We ran r²SCAN+D3(BJ) on a 2D sheet of monoclinic Hf2VS3Se3 (No. 8) (thickness 1 layer) and found that its work function is 6.03 eV.
We ran PET-OMAD-S (machine-learned potential) on orthorhombic InGa3AsBiSb2 (No. 42) and found that its volume per atom is 29.1 A^3/atom.
When the (010) surface plane of monoclinic PbHfO3 (No. 11) (10.3 Å thick) is calculated with LDA, the calculated band gap Eg is 2.77 eV. Measurements on bulk PbHfO3 (perovskite, Pbam) find a band gap of 3.4 eV (optical measurement).
When monoclinic Ag2PbBr4 (No. 12) is calculated with r2SCAN, the calculated band gap Eg is 2.80 eV.
We ran HSE06 on the (100) surface plane of tetragonal Mn2Fe5Al (No. 139) (3.9 Å thick) and found that its net magnetization is 2.71 Bohr magnetons per atom.
We ran MACE-MPA-0+D3(BJ) (machine-learned potential) on trigonal Ca2CdI6 (No. 162) and found that its lowest zone-centre optic mode frequency (negative when imaginary) is 34.24 cm^-1.
When orthorhombic Sc2HfPd3Ge3 (No. 38) is calculated with r2SCAN, the calculated band gap Eg is 0.00 eV.
When orthorhombic Nb2TiVO8 (No. 65) is calculated with r2SCAN, the formation enthalpy is -2.93 eV/atom.
We ran mBEEF on the (0001) surface plane of hexagonal Ag3Te (No. 194) (7.1 Å thick) (remark: doubtful: it includes the strain energy of another functional's geometry) and found that its surface energy is 0.43 J/m².
When the Sr_Ti defect in CsCl-type TiRu (1/16 substitution) is calculated with HSE06, the density of states within about 0.4 eV of the Fermi energy is 0.193 states/eV per atom.
When the neutral Pd_Hf defect in cubic HfPd3 (No. 221) (32 atoms per supercell) is calculated with r²SCAN+SOC (remark: doubtful), the density of states within about 0.4 eV of the Fermi energy is 0.307 states/eV per atom.
We ran optB88-vdW on Ga4Ge2SeS (I-4) and found that its highest Γ-point phonon frequency of the simulation cell is 292.3 cm^-1.
When a neutral Ag-on-Pd antisite (site 3 of 7) in RhPd14Ag (Amm2) (48-atom cell) is calculated with r2SCAN (remark: doubtful), the density of states within about 0.4 eV of the Fermi energy is 1.243 states/eV per atom, the spin polarisation near the Fermi level is -34.34 %, the total magnetization of the cell is 19.39 Bohr magnetons and the maximum site-projected spin moment is 1.360 Bohr magnetons.
We ran r²SCAN+D3(BJ)-ATM on the (10-11) surface plane of rhombohedral Y4Ir2Pd (No. 166) (12.3 Å thick) and found that its surface energy is 1.59 J/m².
When the (100) surface of TiIr2 (Cmmm) (3.8 Å film) is calculated with PBEsol, the density of states within about 0.2 eV of the Fermi energy is 1.357 states/eV per atom.
When the Mg_Ti defect in cubic TiRh7 (No. 225) (1/4 substitution) is calculated with r²SCAN-L, the density of states within about 0.4 eV of the Fermi energy is 1.024 states/eV per atom.